DFT results

CaMn<sub>2</sub>O<sub>4</sub> marokite by r2SCAN meta-GGA (remark: in its own antiferromagnetic order) -> net spin moment 0.00 μB per atom
Ba<sub>4</sub>Ga<sub>4</sub>SnSe<sub>12</sub> in No. 114, at the r2SCAN+rVV10 geometry by DD-RSH-CAM with spin-orbit coupling -> computed smallest valence-to-conduction band separation at the same k-point 2.82 eV; vs measured: band gap = 2.16 eV (tetragonal)
Cr3Si in Pm-3n by PBE0 -> computed band gap E<sub>g</sub> 0.63 eV; vs measured: band gap = 0 eV (A15, metallic, no gap)
orthorhombic K<sub>2</sub>SO<sub>4</sub> by HSE06 hybrid DFT -> E<sub>form</sub> -1.94 eV per atom; vs measured: formation enthalpy = -1437.8 kJ/mol (arcanite, 298 K)
CaTe2O5 in P21/c by DFT (PBEsol) -> volume per atom 16.7 Å3/atom; vs measured: volume = 16.87 Å³/atom (293 K, diffraction)
NaCl-type RbI by r²SCAN+rVV10 -> frequency of the q = 0 transverse optical mode 82.1 cm⁻¹; vs measured: zone-centre TO phonon = 74.3 cm⁻¹ (table mostly at 300 K)
YNiSi<sub>3</sub> in No. 65 by r2SCAN meta-GGA -> volume per atom 16.2 Å3/atom; vs measured: YNiSi3 (Amm2): volume = 16.59 Å³/atom (diffraction)
Cu<sub>3</sub>PS<sub>4</sub> in No. 31 by r²SCAN+D4 -> volume per atom 16.9 Å3/atom; vs measured: volume = 17.52 Å³/atom (diffraction)
PbFeO(BO<sub>3</sub>) in No. 62 by HSEsol -> computed band gap E<sub>g</sub> 3.46 eV
Li<sub>2</sub>In<sub>2</sub>GeSe<sub>6</sub> in No. 9, at the r2SCAN+rVV10 geometry by r²SCAN0 -> computed smallest valence-to-conduction band separation at the same k-point 3.05 eV; vs measured: band gap = 2.3 eV (powder)
NaV<sub>2</sub>O<sub>5</sub> in No. 59 by HSEsol -> computed band gap E<sub>g</sub> 1.58 eV; vs measured: optical gap = 0.9 eV (single crystal, 300 K, ellipsometry)
Cr<sub>2</sub>N in No. 162 by BLYP -> spin contribution to the Cr magnetic moment 1.23 μB
C14 LaOs<sub>2</sub> by B3LYP -> volume per atom 19.9 Å3/atom; vs measured: LaOs2 (Fd-3m): volume = 19.29 Å³/atom (diffraction)
Ag3CuS2 in I41/amd by DFT (PBE) -> computed band gap E<sub>g</sub> 0.24 eV; vs measured: band gap = 1.05 eV (jalpaite, 298 K, direct)
rock-salt AgF in Fm-3m by revTPSS (remark: the same as without the splitting, since it is a metal in revTPSS) -> highest Γ-point phonon frequency including LO-TO splitting 195 cm⁻¹; vs measured: zone-centre LO phonon = 9.6 THz (NaCl structure)
monoclinic Ga<sub>2</sub>O<sub>3</sub> by PBEsol, at 300 K with vibrations, on the crystal relaxed again in that -> volume per atom 10.7 Å3/atom; vs measured: volume = 10.44 Å³/atom (273 K, diffraction)
Co2MnGe in Fm-3m by optB88-vdW -> cell length a 5.724 Å; vs measured: a = 5.745 Å (Cu2MnAl type)
LiCu<sub>3</sub>TiS<sub>4</sub> in No. 215 by DFT (PBE) -> volume per atom 18.6 Å3/atom
wolframite-type MnMoO4 in P2/c by HSE06+D3 (remark: D3 may have made this false) -> computed smallest valence-to-conduction band separation at the same k-point 2.77 eV
Cs2W3O9(TeO3) in P63 by revTPSS -> volume per atom 16.4 Å3/atom; vs measured: volume = 16.03 Å³/atom (296 K, diffraction)
K2CuNbS4 in Fddd by vdW-DF3-opt2 -> computed smallest valence-to-conduction band separation at the same k-point 2.15 eV
HgCl in I4/mmm by r²SCAN+D4 (remark: without LO-TO splitting) -> ω<sub>max</sub>(Γ) 268 cm⁻¹; vs measured: highest zone-centre phonon = 270 cm⁻¹ (A1g symmetric Hg-Cl stretch, Raman)
Ni3Ti-type HfPd<sub>3</sub> by SCAN -> volume per atom 15.5 Å3/atom; vs measured: volume = 15.57 Å³/atom (diffraction)
CdCl2-type CoCl2 in R-3m by r2SCAN meta-GGA -> computed band gap E<sub>g</sub> 1.59 eV; vs measured: optical gap = 3.35 eV (single crystal, charge-transfer absorption edge)